[mBEEF] hexagonal TaNb₂WSe₈ [P6̄m2] (remark: doubtful: it includes the strain energy of another functional's geometry): formation energy = -0.69 eV per atom
[r2SCAN] Sc2In2BN5 [R3m]: volume = 10.8 Å³ per atom
[r2SCAN] cubic Hf₃Pd [Pm3̄n]: formation energy = -0.26 eV per atom
[HSE06] orthorhombic Mn₃HgS₄ [Pmm2] (remark: not the ground state): volume = 23.5 Å³ per atom
[r2SCAN+rVV10] monoclinic RuPd₂NiSi₄ [Pm], -1% uniaxial strain parallel to [010]: density of states within about 0.2 eV of the Fermi level = 0.208 states/eV per atom
[MN12-SX] rhombohedral Mg₂HfGeO₆ [R3], uniaxial [0001] strain of +3.6%, laterally clamped: calculated band gap = 5.56 eV
[PBEsol] CaAu4In2Sn [R-3m]: lowest optical phonon at the zone centre (negative if imaginary) = 22.48 cm⁻¹
[PET-OMat-S (machine-learned potential)] tetragonal MnPt₇ [I4/mmm]: lowest optical phonon at the zone centre (negative if imaginary) = 71.31 cm⁻¹
[rVV10] C4H8N2O2Se [P-1], +1.5% uniaxial strain along [010] (remark: doubtful): electron effective mass = 3.48 electron masses
[r2SCAN+D3(BJ)] H5NCl2 [Imm2], +3.6% shear strain between [010] and [001]: energy relative to the unstrained cell = 0.172 meV/atom, shear stress = 0.106 GPa
[HSE06] hexagonal Ta₃RhFe₂Al₃ [P6̄2m]: volume = 14.5 Å³ per atom
[r2SCAN] La2ScAlO6 [C2/m]: hole mass (harmonic mean over directions) = 1.485 m_e
[r2SCAN] K2Li2SrP2 [R-3m]: formation energy = -0.73 eV per atom
[rVV10] monoclinic C₂H₆Zn [P2₁/c], under an applied pressure of 4 GPa (remark: without LO-TO splitting): highest zone-center phonon = 3077 cm⁻¹
[rev-vdW-DF2] ZrMo2O8 [C2/m]: electron effective mass = 1.00 electron masses
[HSE06] monoclinic Cu₂SiS₃, -1.5% (001) biaxial strain: longest distance from Cu to its first shell of neighbours = 2.363 Å, strain normal to the (001) plane = 1.007 %
[WC] hexagonal CaAuBi [P6₃/mmc]: formation energy = -0.67 eV per atom
[LDA (VWN)] tetragonal MoW₇ [P4/mmm]: density of states within about 0.2 eV of the Fermi level = 0.534 states/eV per atom
[PBEsol+SOC] hexagonal NpAlGa [P6/mmm], P6/mmm configuration, 20% heteroatomic pairs: magnetic moment = 0.99 μB per atom
[TM] trigonal HfZr₃S₆Se₂ [P3m1] (remark: doubtful: the gap is so narrow that the bands may be inverted): electron effective mass = 0.79 electron masses
[MACE-MPA-0 (machine-learned potential)] FeCo3Ni3 [P63/m] (remark: without LO-TO splitting): highest zone-center phonon = 267 cm⁻¹
[PBEsol+DMFT] PdNi2 [C2/m]: largest lasting moment of a d shell in the paramagnet = 0.483 μB, largest instantaneous moment of a d shell = 1.047 μB, mass enhancement of the quasiparticles = 2.668
[HSE06+D3(BJ)] orthorhombic CuOCl [Pna2₁]: formation energy = -0.24 eV per atom
[WC] orthorhombic TaNb₂VN₄ [Pmm2]: volume = 10.2 Å³ per atom
[HSE06] monoclinic InSiGe₂C₃N [Pm]: formation energy = 0.19 eV per atom
[HSE06] La3NbO7 [Pnma]: volume = 15.1 Å³ per atom; vs experiment: volume 14.94 Å³/atom (diffraction)
[r2SCAN+rVV10] triclinic C₂₀H₈F₂Mn₂O₈S₂ [P1̄] (remark: doubtful): electron effective mass = 7.19 electron masses
[r2SCAN+rVV10] Lu3PdNi2 [P4/mmm], +1% biaxial strain in the (100) plane: volume = 18.3 Å³ per atom
[PBEsol] orthorhombic Ti₃GaN [Cmcm]: density of states within about 0.2 eV of the Fermi level = 0.594 states/eV per atom, shear modulus (Hill average) = 112.1 GPa, Young's modulus (Hill average) = 275.0 GPa, Poisson's ratio (Hill average) = 0.226, longitudinal speed of sound in a polycrystal = 7.466 km/s, transverse speed of sound in a polycrystal = 4.441 km/s
[BEEF-vdW] monoclinic TaMnSe₅ [P2₁/m], ferromagnetic order: density of states within about 0.4 eV of the Fermi level = 0.318 states/eV per atom, spin polarisation near the Fermi level = 52.45 %, largest spin moment on one atom = 3.553 μB
[PBEsol+D3(BJ)] C6H14N4O4Se2 [P-1] (remark: doubtful: it includes the strain energy of another functional's geometry): formation energy = -0.43 eV per atom
[PET-OMat-S (machine-learned potential)] Zr4CrN5 [R-3m]: bulk modulus = 232 GPa